Simulation summary

Ni₂Ge (Pnma) | r2SCAN | mean atomic volume: 11.6 Å3/atom
In₂Cu (I4/mmm) | LDA | near-Fermi-level density of states (DOS, window half-width ≈ 0.2 eV): 0.354 states/eV per atom | average Fermi velocity: 12.28 10⁵ m/s
LaNdSe₆, atomically thin sheet | r2SCAN+D3(BJ) | magnetic moment: 0.38 μB per atom
alpha-WO₃ (P4/nmm), -1% biaxial strain in the (100) plane | PBEsol (remark: doubtful) | harmonic mean of the directional hole effective masses: 1.651 m₀
Na2Bi2S3Se (Imm2), -2.4% uniaxial strain along [010] | PET-OMat-S (machine-learned potential) | total energy per atom referenced to zero strain: 5.355 meV atom⁻¹ | σ (uniaxial, tension positive): -3.030 GPa
ZrTi2NbSi8 (Pm), +1% uniaxial strain along [100] | PET-OMAD-S (machine-learned potential) | total energy per atom referenced to zero strain: 0.774 meV atom⁻¹ | σ (uniaxial, tension positive): 1.690 GPa
WTaC₂ (R3̄m) | PBEsol | E_f: -0.26 eV/atom
Cd2AsI (P-6m2) | MACE-MPA-0 (machine-learned potential) | C11: 35.15 GPa | C12: 55.48 GPa | C13: 22.05 GPa | C33: 70.29 GPa | C44: 0.91 GPa
ZrWSe₄ (P3m1) | GFN1-xTB (tight binding) (remark: doubtful: it relaxed to a cell whose proportions differ from the given one's by over 8%) | near-Fermi-level density of states (DOS, window half-width ≈ 0.2 eV): 0.462 states/eV per atom
Mo₃NbTaTi (Cmm2) | revPBE | near-Fermi-level density of states (DOS, window half-width ≈ 0.2 eV): 0.899 states/eV per atom
rock-salt LaP (Fm-3m) | MACE-MPA-0 (machine-learned potential) | mean atomic volume: 27.8 Å3/atom; vs experiment: volume 27.34 Å³/atom (diffraction)
1T-PdTe₂, -3% biaxial strain in the (0001) plane | PBE | near-Fermi-level density of states (DOS, window half-width ≈ 0.2 eV): 0.529 states/eV per atom | total energy per atom referenced to zero strain: 16.11 meV atom⁻¹ | half-trace of the in-plane stress tensor (compression negative): -3.369 GPa
Lu₂La₂Si₃ (P6̄m2), at 1.5 GPa | LAK | calculated VBM–CBM gap: 0.00 eV
wurtzite-derived WZn₃N₄, -3.6% biaxial strain in the (100) plane, other dimensions held | PBE0@PBE | calculated minimum vertical band gap: 5.039 eV
MoFe₂ (P6₃/mmc) | RPBE (remark: doubtful) | near-Fermi-level density of states (DOS, window half-width ≈ 0.4 eV): 1.158 states/eV per atom | spin polarisation of the electronic states near the Fermi level: 11.55 % | largest atomic spin magnetic moment: 1.340 μB
ordered AlAs₀.₅Sb₀.₅ (R3m), -1% uniaxial strain along [11-20] | PBE0 | calculated VBM–CBM gap: 1.71 eV
Ni₃Ta₄Ti (I4/mcm) | PBE | largest atomic spin magnetic moment: 0.000 μB
Ti2TaMoCo8 (P3m1) | PBE | crystal density: 9.444 g cm⁻³ | mean NN distance: 2.463 Å | a-axis lattice constant: 4.732 Å | unit-cell parameter c: 7.654 Å | Mo-site bond length averaged over the 16 nearest neighbours: 2.787 Å
ordered ZnS₀.₅Se₀.₅ (P4̄m2), +2% biaxial strain in the (001) plane, other dimensions held | LDA | calculated VBM–CBM gap: 1.47 eV
Al₂Ga₄SbPAs₄ (C2) | HSE06@PBE | calculated VBM–CBM gap: 1.31 eV
GaCsF₄ (I4̄m2) | PBEsol | mean atomic volume: 19.7 Å3/atom
SnCd₂Pb₂Se₅ (R3m) | PET-OMAD-S (machine-learned potential) | lowest optical phonon frequency at Γ (imaginary shown as negative): 31.96 cm^-1
Ge2BiSbS5 (Cm), -0.5% uniaxial strain along [001] | r2SCAN | calculated VBM–CBM gap: 0.44 eV
SnZnCu₂S₄ (I4̄2m) | PBE | crystal density: 4.463 g cm⁻³ | mean NN distance: 2.343 Å | a-axis lattice constant: 5.463 Å | unit-cell parameter c: 10.96 Å | shortest Sn–X distance (X any atom): 2.471 Å; vs experiment: density 4.54 g/cm³ (kesterite, powder, measured density, not X-ray, direct density measurement), a = 5.427, c = 10.848 Å (kesterite, powder, X-ray diffraction)